Simulation summary

## CuAu-ordered GaInSb$_{2}$
r²SCAN+D4 results
energy of mixing ΔE$_{mix}$ (reference states: InSb and GaSb, both in space group F$\bar{4}$3m): 19.65 meV/atom

## CuPd$_{2}$Li (Fm$\bar{3}$m, No. 225), (110)-oriented surface, film thickness 8.5 Å
r²SCAN results
work function: 4.45 eV

## Ba$_{2}$HF$_{3}$ (R3m, No. 160)
PET-MAD-S 1.6 (machine-learned potential) results
cell volume per atom: 19.9 Å³/atom

## SnGeSe$_{2}$ (Pm, No. 6)
PBE results
unit cell dimension a: 4.302 Å
b-axis length: 4.114 Å
lattice constant c: 5.984 Å
density: 5.480 g/cm3
average distance from each atom to its closest neighbor: 2.719 Å
Se–neighbour distance averaged over the 6 closest atoms: 2.995 Å

## TaNbAsP (Imm2), (010) surface, 6.9 Å film
PET-OMat-S (machine-learned potential) results
surface energy σ: 2.38 J m-2

## Ga4P2AsSb (R3m), Se substituting for As, 1 in 4
PBE results
remark: doubtful: it includes the strain energy of another functional's geometry
ΔE$_{sub}$: 0.10 eV

## Mg3CdZn2O6 (P3m1)
PBE results
unit cell dimension a: 3.343 Å
lattice constant c: 16.12 Å

## jadeite (NaAlSi2O6) (C2/c)
PBE results
density: 3.216 g/cm3
average distance from each atom to its closest neighbor: 1.730 Å
unit cell dimension a: 9.562 Å
b-axis length: 8.665 Å
lattice constant c: 5.292 Å
conventional unit cell angle β: 107.8 °
experimental value: density = 3.33 g/cm³ (jadeite, 298 K), a = 9.428, b = 8.565, c = 5.226 Å (single crystal, single-crystal X-ray diffraction, on the paper's own axes)